Computed values

HSE06 hybrid DFT gives monoclinic ThOCl2 (P21/m) a calculated band-gap energy of 5.58 eV.
r²SCAN+rVV10 predicts that rhombohedral Hg(CNO)2 (R-3m) has a formation energy per atom of 0.40 eV per atom.
rev-vdW-DF2 gives monoclinic PdSe2Br6 (C2/m) a net magnetization of 0.00 μB per atom.
r²SCAN+rVV10 predicts that Zn2(SeO3)Cl2 (Pccn) has a frequency of the lowest Γ-point optical mode of 14 cm-1 and a highest Γ-point phonon frequency including LO–TO splitting of 836 cm-1.
r2SCAN meta-GGA predicts that monoclinic LuMg2S3 (C2/m) has a net magnetization of 0.00 μB per atom.
r2SCAN meta-GGA gives monoclinic zinc hexathiohypodiphosphate (Zn2P2S6) (C2/m) a cell volume per atom of 20.8 Å³/atom.
r2SCAN meta-GGA gives cubic Th3AlC (Pm-3m) a total solar absorptance of a smooth, flat surface of 37 %, a −Re(ε)/Im(ε) at a wavelength of 633 nm of 0.43, a power reflection coefficient at 633 nm of 65 % and a visible light transmittance of a film 10 nm thick of 23 %.
r²SCAN+rVV10 predicts that triclinic KNaSb2S4 (P-1) has a density of 3.46 g cm⁻³, an energy above the convex hull of competing phases of 4 meV per atom and a cohesive energy Ec of 3.33 eV per atom.
r²SCAN, for the best-conducting or the mean polarisation gives cubic Ni6Ga2C (Fm-3m) a first plasmon energy Ep (best-conducting or mean polarisation) of 9.67 eV.
Experiment gives Bi2O2(TeO3) (Aem2) a volume of 16.48 Å³/atom (diffraction). r²SCAN+rVV10 predicts that orthorhombic Bi2O2(TeO3) (Aem2) has a cell volume per atom of 16.3 Å³/atom.
HSE06 hybrid DFT gives orthorhombic silver tetrachloropalladate(II) (Ag2PdCl4) (Cmce) a calculated min. direct gap of 2.42 eV.
GGA-PBEsol gives rhombohedral Pt2CuAu (R-3m) a line resistivity at 8 nm linewidth and 300 K (square cross-section) of 9.3 μΩ-cm.
GGA-PBEsol gives orthorhombic ZrTi3H4 (Pmmm) a net magnetization of 0.00 μB per atom.
phonons alone in PBEsol, at 300 K gives PbTaS2 (P63/mmc) an electron mean free path at room temperature of 15.0 nm.
r²SCAN+rVV10 predicts that Rb2CrCl6 (I4/mmm) has a cell volume per atom of 25.8 Å³/atom.
r²SCAN+rVV10 gives KLiSe (P63/mmc) a net magnetization of 0.00 μB per atom.